| compound | space group | functional | energy of formation [eV/atom] | lab value |
|---|---|---|---|---|
| Na3Cu2H6 | I4/mmm, No. 139 | DFT (r2SCAN) | -0.14 | - |
| BaSnGe3O9 | P-6c2, No. 188 | DFT (r2SCAN) | -2.09 | - |
| Rb18La5TiSb12O36 | C2/m | hybrid DFT (HSE06) | -1.94 | - |
| hexagonal PtPb | - | DFT (r2SCAN) | -0.30 | formation enthalpy -69 kJ/mol (give or take 0.034, by direct synthesis calorimetry) |
| Y5Pd2Te2 | Cmce, No. 64 | DFT-PBEsol | -1.02 | - |
| Pd5PbSe2 | I4/mmm | r²SCAN+rVV10 | -0.32 | - |
| Ca6MoO8 | Fm-3m, No. 225 | r²SCAN+U+rVV10 | -3.07 | - |
| CaCoGe2O6 | C2/c, No. 15 | DFT (r2SCAN) | -2.05 | - |